1. Ba-Mg-Cd compound BaMg2Cd4 (Pnma, no. 62): r2SCAN, for the best-conducting or the mean polarisation lowest plasmon resonance energy (max-conductivity or avg. polarization) 8.67 eV
2. calcium zirconium nitride (CaZr3N4) (Pm-3m, no. 221): r²SCAN bulk modulus B 229 GPa
3. thallium bismuth titanium oxide (TlBiTi2O6) (R3m, no. 160), (11-23) facet: r²SCAN surface energy 0.59 J/m^2
4. Ta3NbN6 (P63/mcm): r2SCAN+rVV10 modulus of rigidity (G) 56 GPa, Young's modulus E 155 GPa
5. rubidium copper magnesium fluoride (Rb4Cu3MgF12) (Im-3, no. 204): r²SCAN density ρ 4.72 g/cm^3, E_hull (compound itself excluded from the hull) 15 meV atom⁻¹, E_coh per atom 4.00 eV atom⁻¹
6. Li2Te (P63/mmc): HSE computed Eg^dir 3.29 eV
7. cadmium telluride (CdTe2) (Pa-3, no. 205): r2SCAN+rVV10 atomic volume 30.8 Å³/atom
8. Hg2GeTe4 (I-42m, no. 121), start: r²SCAN, carriers: electrons: G0W0 from r2SCAN, with spin-orbit coupling where it matters, averaged at 300 K, over all directions mean effective mass of conduction electrons from one-shot GW 0.12 m₀
9. strontium cadmium bismuth arsenide (Sr2CdBiAs) (Cmc21, no. 36), (011) facet: r2SCAN+rVV10 (remark: may be polar) surface energy 0.70 J/m^2
10. BeAlAsTe (R3m, no. 160), temperature: 300, mass of: Al, mass: 9.0: Boltzmann equation in r2SCAN, with Al's mass set to 9 off-diagonal share of the phonon thermal conductivity at 300 K from r2SCAN Boltzmann transport with one atomic species assigned a different mass 0.11 %, relative weight of four-phonon processes in the scattering of heat-conducting phonons at 300 K after changing the mass of one atomic species (r2SCAN Boltzmann transport) 10.9 %, Λ50 at 300 K (phonon BTE, r2SCAN, mass of one element changed) 203.2 nm, lattice thermal conductivity along the a axis at 300 K from the Boltzmann transport equation in r2SCAN with the atomic mass of one element changed 72.35 W/m-K, phonon thermal conductivity along the b axis at T = 300 K from r²SCAN Boltzmann transport calculations with the mass of one atomic species modified 72.35 W/m-K, c-axis lattice thermal conductivity at 300 K from the Boltzmann transport equation in r2SCAN with the atomic mass of one element altered 48.10 W/m-K
11. barium magnesium bismuth antimonide (Ba2Mg4Bi3Sb) (P3m1, no. 156), (01-11) facet: r²SCAN surface energy 0.49 J/m^2
12. YBe3O3F3 (R3, no. 146), (11-23) facet: r²SCAN surface energy 0.88 J/m^2
13. calcium zinc aluminum silicide (Ca3ZnAl2Si3) (P-62m, no. 189): r²SCAN bulk modulus B 61 GPa
14. thallium nickel fluoride (TlNi8F24) (Pm-3, no. 200), wavelength: 555, thickness: 200: r2SCAN, from the optical spectrum free-carrier plasma energy 2.13 eV
15. ReB2-type manganese diboride (P63/mmc, no. 194): r²SCAN density ρ 5.53 g/cm^3, E_hull (compound itself excluded from the hull) 107 meV atom⁻¹, E_coh per atom 5.44 eV atom⁻¹, density of states at the Fermi level 0.23 per eV per atom [measured: MnB2 (P6/mmm): density 5.3 g/cm³]
16. NaGa(BO3)F (P-6, no. 174): r2SCAN+rVV10 formation energy -2.51 eV atom⁻¹
17. Th3P4-type Th3As4, carriers: holes: PBEsol, with the gap widened to HSE06's electronic dielectric constant with a scissor shift to the HSE06 band gap 22.7, total (electronic + ionic) dielectric constant with the gap shifted to that of HSE06 36.9
18. holmium manganese nickel antimonide (Ho3MnNi4Sb4) (P-43m, no. 215): r²SCAN (remark: 4f moments left out) magnetization M 0.35 μB per atom
19. Hf2ZnGe2As2 (P-4m2, no. 115): r²SCAN formation energy -0.62 eV atom⁻¹
20. In6Ga4Te25 (I-4): HSE computed Eg^dir 1.53 eV, computed fundamental gap including spin–orbit effects 1.46 eV
21. CdZnGa3As3S2 (Cm, no. 8), pH: 7: a Pourbaix diagram (r2SCAN, with tabulated energies of ions and oxides) Pourbaix decomposition energy at pH 7 and 1.23 V 4.39 eV atom⁻¹, proportion of atoms other than O and H forming aqueous or gaseous species at 1.23 V and pH 7 42 %, volume of oxygen-bearing solid decomposition products relative to the original volume at 1.23 V and pH 7 1.0
22. Te2Se (P2/c, no. 13), temperature: 300, bands: hse06, carriers: holes, doping: 19: strained cells' levels (r2SCAN, without spin-orbit coupling) valence-band deformation potential 1.0 eV
23. Ga7GeAs3S4 (R3m, no. 160): r2SCAN+rVV10 magnetization M 0.00 μB per atom
24. BaBi3O4SeI (P4/nmm, no. 129), (001) facet: r²SCAN E_vac − E_VBM 5.55 eV
25. RbCrTiV2O8 (Cm, no. 8): Boltzmann equation in r2SCAN+U (remark: without scattering by spins) r2SCAN+U anisotropy ratio (max/min) of the lattice thermal conductivity at 300 K 3.3, lattice thermal conductivity κl along the lowest-conductivity direction, calculated with r²SCAN+U at 300 K 3.99 W/m-K, κl,avg (300 K, phonon BTE, r2SCAN+U) 7.25 W/m-K
26. CuTiO3 (Cc): Meep, on r2SCAN+U with the gap of HSE06 WGP extinction ratio at 193 nm 45.3 dB, transmittance of the wire-grid polariser at a wavelength of 193 nm 27 %
27. magnesium polonide (MgPo) (P63mc, no. 186): phonons at Γ and the response to a field (r2SCAN+rVV10) low-frequency dielectric constant used as input to AMSET 8.3, effective POP energy 33 meV
28. Cs2LiScF6 (Fm-3m): HSE computed Eg^dir 9.15 eV
29. lithium copper manganese telluride (LiCu2Mn6Te9) (P3m1, no. 156): r²SCAN (remark: the magnetic order is undecided) magnetization M 0.51 μB per atom
30. Tl3InSb2Te2Se4 (P3m1, no. 156): r²SCAN formation energy -0.41 eV atom⁻¹
31. titanium niobium nitride (Ti3NbN4) (P63/mmc, no. 194): r²SCAN density ρ 6.21 g/cm^3, E_coh per atom 6.73 eV atom⁻¹, density of states at the Fermi level 0.493 per eV per atom
32. TaBP2O9 (P2/c, no. 13), temperature: 300: r²SCAN c-axis lattice thermal conductivity at 300 K from the Boltzmann transport equation with r2SCAN 10.90 W/m-K